With DFT-HSE06, we obtain for NbW3Al4 (space group Pm) a volume of 15.6 Å³/atom.

Calculations on RbAlTe2 (space group No. 140) with TPSS yield a volume of 35.2 Å³/atom.

Calculations on NaAlAsH (space group No. 186) with DFT (LDA) yield a volume of 17.8 Å³/atom.

With optB88-vdW, we obtain for SrCaPt2Ge2Si4 (space group Amm2) a volume of 19.3 Å³/atom.

With DFT-PBEsol, we obtain for AgYZn4 (space group No. 191) a volume of 17.0 Å³/atom.

Calculations on LaSeO3F (space group P-1) with SevenNet-0 (machine-learned potential) yield a volume of 19.9 Å³/atom.

Calculations on In5P2As3 (space group Cm) (at 1.5 GPa) with DFT-PBEsol yield a volume of 26.4 Å³/atom.

Calculations on MoNiSi (space group No. 74) with DFT-PBEsol yield a volume of 12.1 Å³/atom.

Calculations on Ga7N2P2As3 (space group R3m) (-0.75% biaxial strain in the (0001) plane) with DFT-HSE06 yield a volume of 18.5 Å³/atom.

Calculations on GeAsSe (space group No. 52) with PET-OMat-S+D3(BJ) (machine-learned potential) yield a volume of 25.3 Å³/atom. Experimentally, it has a volume of 24.94 Å³/atom (diffraction).

With DFT-r2SCAN, we obtain for YNiZnSi2 (space group No. 119) a volume of 15.6 Å³/atom.

Calculations on Ta5Nb3Se4 (space group No. 107) with rVV10 yield a volume of 19.7 Å³/atom.

Calculations on Y2C (space group P63/mmc) with DFT-r2SCAN yield a volume of 23.3 Å³/atom. Experimentally, Y2C (R-3m) has a volume of 22.71 Å³/atom (diffraction).

With DFT-PBEsol, we obtain for Ag3Pd (space group No. 139) a volume of 16.0 Å³/atom.

With HISS+SOC, we obtain for InGaTe (space group P3m1) (-2% uniaxial strain along [0001]) a volume of 28.1 Å³/atom.

Calculations on hexagonal delafossite ScCuO2 with PET-MAD-S 1.6 (machine-learned potential) yield a volume of 12.7 Å³/atom. Experimentally, it has a volume of 12.79 Å³/atom (250 K, diffraction).

Calculations on Ti6Li2ZnSn3 (space group No. 12) with DFT-r2SCAN yield a volume of 17.3 Å³/atom.

Calculations on IrNi7 (space group No. 225) with DFT-HSE06 yield a volume of 11.7 Å³/atom.

Calculations on SrCa3Ag6Ge2 (space group No. 160) with DFT-PBEsol (remark: doubtful: it relaxed to a cell whose proportions differ from the given one's by over 8%) yield a volume of 21.2 Å³/atom.

With Stillinger-Weber (force field), we obtain for Hg4CdSeTe4 (space group No. 160) a volume of 32.6 Å³/atom.

Calculations on Ba4InGa5Si2 (space group No. 44) with optB88-vdW yield a volume of 29.5 Å³/atom.

With HSE03, we obtain for Sr3InO (space group No. 221) a volume of 28.4 Å³/atom.

With PET-MAD-S 1.6 (machine-learned potential), we obtain for Mo2WB2 (space group P4/mbm) a volume of 11.5 Å³/atom.

With vdW-DF2, we obtain for TlBiS2 (space group No. 160) a volume of 30.6 Å³/atom. As measured, TlBiS2 (R-3m) has a volume of 26.59 Å³/atom (295 K, diffraction).